[r²SCAN] Ti2Mn (space group I4/mmm): calculated band gap Eg = 0.00 eV
[revTPSS] CrNi4 (space group I4/m): net magnetization = 0.00 μ_B/atom
[HSE] cubic In2O3: calculated minimum direct energy gap = 2.60 eV; vs experiment: band gap = 2.7 eV (cubic bixbyite, single crystal, photoemission)
[r²SCAN] Pt2YSi2 (space group P4/nmm): net magnetization = 0.00 μ_B/atom
[r²SCAN] MnLuSi (space group Pnma): bulk modulus B0 = 92 GPa
[r²SCAN] RuY2 (space group I4/mcm): heat of formation = -0.30 eV atom⁻¹
[r²SCAN] BaZnOS (space group Cmcm): modulus of elasticity in shear = 39 GPa, elastic modulus (E) = 99 GPa
[r²SCAN] Zr2Ga (space group I4/mcm): average volume per atom = 20.3 Å^3/atom; vs experiment: volume = 20.39 Å³/atom (diffraction)
[r²SCAN] AlTc (space group P4/mmm), (1 0 1) slab: surface energy σ = 1.56 J/m²
[r²SCAN] Ca3SrO4 (space group Pm-3m): crystallographic density Dx = 3.83 g cm⁻³, ΔE vs. competing phases = 45 meV atom⁻¹, E_coh = 5.54 eV atom⁻¹
[r²SCAN] Ga3ScS6 (space group R3): average volume per atom = 19.0 Å^3/atom
[r²SCAN] LiRb2SbCl6 (space group Fm-3m), (1 1 1) slab: ionization potential = 5.63 eV